Computed values

tetragonal boron monophosphide (I4̄m2), under +1.5% of biaxial strain in the (001) plane; PBE; unit-cell parameter a 3.264 Å; c-axis lattice parameter 4.519 Å
ScZnAlO4 (R3m); SevenNet-0 (machine-learned potential) (remark: without LO-TO splitting); highest phonon wavenumber at q = 0 (without LO–TO splitting) 674 cm-1
rhombohedral Na₂MnTa₃O₈ (R3m); PBEsol; theoretical density 7.390 g cm⁻³; mean nearest-neighbour (NN) spacing 2.047 Å; unit-cell parameter a 6.033 Å; c-axis lattice parameter 16.50 Å; mean Na–neighbor distance (4 nearest neighbors) 2.261 Å
tetragonal TaIrCo₂ (P4/mmm), neutral Ta vacancy (V_{Ta}), 32-atom cell, from the pure elements; SevenNet-0 (machine-learned potential); E_form 3.05 eV
cubic CoFe (1 1 0) surface (Pm3̄m), 11.9 Å film; EAM (force field); γ_surf 1.75 J m⁻²
orthorhombic caesium triiodide (0 0 1) surface (Pnma), 5.2 Å film; PBE; mean nearest-neighbour (NN) spacing 3.186 Å; z_max − z_min of the slab's atomic positions 5.476 Å; closest atom–atom distance 2.893 Å
Ga2Al3P5 (Cm), neutral Ga vacancy (site 1 of 2), 30-atom cell; r²SCAN; average outward displacement of the defect's nearest neighbors -0.004 Å; max. displacement of host atoms 0.038 Å
trigonal TiSi₃C₄ (112̄0) surface (P3m1), 6.3 Å film; LDA; valence band maximum below the vacuum level 5.15 eV
PdAu₃, slab model of the (111) surface, about 9 Å thick, with Cd for the outermost Au; LDA (VWN); calculated VBM–CBM gap 0.00 eV
Pb2STe (R-3m); PBEsol; mean atomic volume 29.3 A^3/atom
cubic carbon (1 1 1) surface (Fd3̄m), 10.3 Å film, hydrogen-capped; PBE+D3(BJ) (remark: doubtful: it includes the strain energy of another functional's geometry); excess energy per unit surface area vs. the bulk and free H₂ molecules -0.698 J m⁻²
B2 KCl (Pm-3m), (110) surface, 16.3 Å film; PBE; valence band maximum below the vacuum level 5.56 eV; vs observed: KCl (Fm-3m): ionisation energy 8.72 eV (photoelectric threshold)
PdAg₃, slab model of the (100) surface, about 10 Å thick, with Ni for the outermost Pd; PBE; mean nearest-neighbour (NN) spacing 2.759 Å; thickness t measured between outermost atomic centres 8.227 Å; distance from a substituted site to the nearest host atom in the film 2.645 Å
MoIr (R-3m); WC; D(E) averaged from about 0.4 eV below to about 0.4 eV above E_F 0.819 states/eV per atom
orthorhombic antimony tritelluride (Pnma), 2D sheet, 1 layer; LDA; valence band maximum below the vacuum level 5.04 eV
hexagonal Y₃NiPd₂Al₃ (P6̄); r²SCAN; D(E) averaged from about 0.4 eV below to about 0.4 eV above E_F 0.630 states/eV per atom; ΔH_mix relative to YNiAl (P6̄2m) and YPdAl (P6̄2m) 12.21 meV per atom
tetragonal ScLaPd₂Sb₄ (P4mm); PBE; D(E) averaged from about 0.4 eV below to about 0.4 eV above E_F 0.586 states/eV per atom
Cr₂AlB₂ MAB phase; PBEsol; unit-cell parameter a 2.904 Å; cell length b 10.97 Å; c-axis lattice parameter 2.901 Å; vs observed: a = 2.939, b = 11.06, c = 2.971 Å (powder X-ray diffraction, on the paper's own axes)
PbSiAs2 (R3m), sheet, 1 layer; PBE+D3(BJ) (remark: doubtful); valence band maximum below the vacuum level 3.79 eV
trigonal In₃NAsSb (P3m1); PBE (remark: without LO-TO splitting); highest phonon wavenumber at q = 0 (without LO–TO splitting) 462 cm-1
cubic FePtNi₆ (Fm3̄m); PET-OMat-S (machine-learned potential); E_f -0.07 eV/atom
cubic TaNbCo₄ (F4̄3m), neutral antisite Ta on the Co sublattice (Ta_{Co}), 24-atom cell; LAK (remark: doubtful); total magnetic moment per cell 26.51 μ_B
zinc-blende beryllium telluride (1 1 0) surface, 7.9 Å film; SevenNet-l3i5 (machine-learned potential); γ_surf 0.36 J m⁻²
tetragonal Zn₅SeTe₄ (1 0 0) surface (I4̄), 9.5 Å film; HSE06@PBE; calculated VBM–CBM gap 2.17 eV